First-principles data

Task: estimate the PBEsol result for PdNa2C2 (space group P-3m1) (-1.2% uniaxial deformation along [0001]).
Answer: lowest optical phonon at the zone centre (negative if imaginary) 85.13 cm⁻¹

Task: estimate the PBEsol result for ZrGeSb (space group P4/nmm) (uniaxial ε_[001] = +2%, ε⊥ = 0) (remark: without LO-TO splitting).
Answer: highest zone-center phonon 209 cm⁻¹

Q: What does r2SCAN+D3(BJ) give for InSbSeTe2 (space group C2/m)?
A: The lowest optical phonon at the zone centre (negative if imaginary) is 39.50 cm⁻¹.

Q: What does PBEsol give for GaNi2V (space group P4/mmm)?
A: The lowest optical phonon at the zone centre (negative if imaginary) is 152.3 cm⁻¹, the resistivity from phonons at 300 K (in the basal plane) is 21.42 μΩ cm, the resistivity from phonons at 300 K (along c) is 17.65 μΩ cm, the electron-phonon coupling constant λ is 0.535 and the electrons' mean free path at 300 K is 4.481 nm.

Q: What does r2SCAN give for ruthenium diboride (RuB2) (space group Pmmn) (+0.75% [001]/[100] shear strain) (remark: without LO-TO splitting)?
A: The highest zone-center phonon is 833 cm⁻¹.

Task: estimate the PBEsol result for Sn2Au (space group Pnnm).
Answer: volume 25 Å³ per atom
When Sn2Au (Pbca) is measured, the volume is 23.88 Å³/atom (diffraction).

Q: What does r2SCAN give for CaSe2 (space group Cmcm)?
A: The density of states within about 0.2 eV of the Fermi level is 0.436 states/eV per atom.

Task: estimate the WC result for Ga2NiCoGe2 (space group P-4m2).
Answer: density of states within about 0.4 eV of the Fermi level 0.576 states/eV per atom

Task: estimate the LDA result for CuSc3O6 (space group P-1) ((010)-plane biaxial strain: +1.5%).
Answer: volume 11 Å³ per atom

Q: What does HSE06+D3 give for AuC2N3 (space group Cmcm) ((001)-plane biaxial strain: -1.2%)?
A: The longest distance from Au to its first shell of neighbours is 1.955 Å and the strain normal to the (001) plane is 0.228 %.

Q: What does SOGGA give for InB4N3P2 (space group Cm)?
A: The formation energy is -0.4 eV per atom.

Task: estimate the HSE06 result for Ga2Cu2Se3S (space group C2).
Answer: theoretical band gap 1.6 eV
In experiments on CuGaS0.5Se1.5 (alloy, I-42d), the band gap is 1.87 eV (experimental value quoted from Samanta).